| Formula | Symmetry | Case | Functional | Remark | Result | observed |
|---|---|---|---|---|---|---|
| CaCu₂Zn₃ | P6/mmm | - | PET-OMAD-S (machine-learned potential) | - | heat of formation -0.24 eV/atom | - |
| InPt₂Te₃ | P3̄m1 | - | r2SCAN meta-GGA | - | V/N 24.1 A^3/atom | - |
| LaZnSi | P6̄m2 | - | DFT-LDA | - | V/N 21.3 A^3/atom | - |
| ZnO | F4̄3m | +2.4% uniaxial strain along [001] | r2SCAN meta-GGA | - | V/N 11.8 A^3/atom | unstrained ZnO (P63mc): volume 11.90 Å³/atom (293 K, diffraction) |
| InAl₃PSb₃ | R3m | -1% uniaxial strain along [11-20] | r2SCAN meta-GGA | - | lowest Γ-point phonon frequency excluding acoustic modes (imaginary reported as negative) 41.92 1/cm | - |
| WAg₂Cu | I4/mmm | - | DFT (PBEsol) | without LO-TO splitting | top zone-centre optical mode 200 1/cm | - |
| Cd₃Zn₅S₈ | P3m1 | - | r2SCAN meta-GGA | - | heat of formation -0.90 eV/atom | - |
| Sr2Au2NiO2Se2 | I4/mmm | on the lattice of Sr2Ag2NiO2Se2 | r2SCAN meta-GGA | - | mean density of states in a window of roughly ±0.2 eV centred on E_F 0.152 states/eV per atom; spin polarization near the Fermi level -61.44 %; maximum site-projected spin moment 1.462 μB | - |
| MoSi2-type Au2Al | I4/mmm | +1.6% uniaxial strain along [110] | DFT (PBEsol) | - | V/N 16.2 A^3/atom | - |
| TiAg | Pmma | - | HSE06 hybrid DFT | without LO-TO splitting | top zone-centre optical mode 218 1/cm | - |
| HfSi₃CGe₃ | Pmm2 | - | DFT-LDA | - | heat of formation 0.11 eV/atom | - |
| Al2PSb | R3m | - | r2SCAN meta-GGA | - | V/N 24.8 A^3/atom | - |